First-principles data

B<sub>4</sub>N<sub>3</sub>P (P-6m2) / r2SCAN+D3(BJ) / unit-cell parameter a: 2.714 Å / c: 13.42 Å / mass density: 2.255 g/cc / average distance from each atom to its closest neighbor: 1.567 Å
WMoO<sub>6</sub> (Pmm2), biaxially strained by +0.5% in the (010) plane / DFT (PBE) / unit-cell parameter a: 3.810 Å / b: 7.521 Å / c: 4.060 Å / mass density: 5.363 g/cc / average distance from each atom to its closest neighbor: 1.826 Å / shortest Mo–X distance (X in the first shell): 1.716 Å
ScMn<sub>3</sub>B<sub>4</sub>O<sub>12</sub> (R32) / PBE+U / unit-cell parameter a: 9.568 Å / c: 7.674 Å
Sb<sub>2</sub>Te<sub>3</sub> (R-3m) / PBE+D3(BJ) / unit-cell parameter a: 4.272 Å / c: 29.87 Å / mass density: 6.609 g/cc / average distance from each atom to its closest neighbor: 3.034 Å; vs experiment: a = 4.267, c = 30.451 Å (Bi2Te3-type rhombohedral, 300 K, hexagonal setting, neutron powder diffraction), density = 6.5 g/cm³ (rhombohedral)
LaYSc<sub>2</sub>O<sub>6</sub> (Cm), biaxially strained by +1% in the (001) plane / DFT (LDA) / unit-cell parameter a: 13.33 Å / b: 3.456 Å / c: 6.285 Å / mass density: 5.385 g/cc / average distance from each atom to its closest neighbor: 2.082 Å / shortest Sc–X distance (X in the first shell): 1.972 Å
PtPdGe2 (P21/m), -3% uniaxial strain along [010] / DFT (PBEsol) / unit-cell parameter a: 5.816 Å / b: 3.535 Å / c: 6.196 Å / mass density: 11.65 g/cc / average distance from each atom to its closest neighbor: 2.492 Å / shortest Pd–X distance (X in the first shell): 2.486 Å
tetragonal Sr<sub>2</sub>MgWO<sub>6</sub>, under an applied pressure of 20 GPa / DFT (PBE) / unit-cell parameter a: 5.396 Å / c: 7.789 Å / mass density: 7.020 g/cc / average distance from each atom to its closest neighbor: 2.031 Å / shortest W–X distance (X in the first shell): 1.900 Å / longest W–X distance (X = first-shell neighbor): 1.910 Å; vs experiment: Sr2MgWO6 (I4/m) at ambient pressure: a = 5.588, c = 7.945 Å (295 K, powder diffraction)
GeSiN<sub>2</sub>O (Cm), -1.5% uniaxial deformation along [010] / DFT (PBE) / unit-cell parameter a: 5.702 Å / b: 9.030 Å / c: 5.044 Å / mass density: 3.702 g/cc / average distance from each atom to its closest neighbor: 1.717 Å / shortest Si–X distance (X in the first shell): 1.639 Å